LDA+SOC run on Heusler GaMnCo2, uniaxial strain ∥ [110]: +0.8% finished: net magnetic moment μ = 1.0 μB/atom [lab value: unstrained GaMnCo2 (L21 full Heusler (Cu2MnAl type), Fm-3m): saturation moment per atom 1.012 μB (magnetometry)]
r2SCAN+SOC run on InNi3 in Pm-3m, no. 221 finished: net magnetic moment μ = 0.2 μB/atom
r2SCANh run on FeInCl6 in P-1, no. 2 finished: net magnetic moment μ = 0.0 μB/atom
GGA-PBEsol run on ZnCuTi2 in Cmmm, no. 65 finished: net magnetic moment μ = 0.2 μB/atom
r²SCAN run on VMg4O5 in I4/m, no. 87 (remark: not the ground state) finished: net magnetic moment μ = 0.3 μB/atom
r²SCAN run on AlRu2 in P-3m1, no. 164 (remark: not the ground state) finished: net magnetic moment μ = 0.4 μB/atom
HISS run on SnMn3Nb2 in R-3m, no. 166, lattice parameters set to Nb2Mn3Ge values finished: net magnetic moment μ = 2.0 μB/atom
GGA-PBEsol run on MoV2TiO6 in R3, no. 146, (11-20) plane strained biaxially by -2.4% finished: net magnetic moment μ = 0.2 μB/atom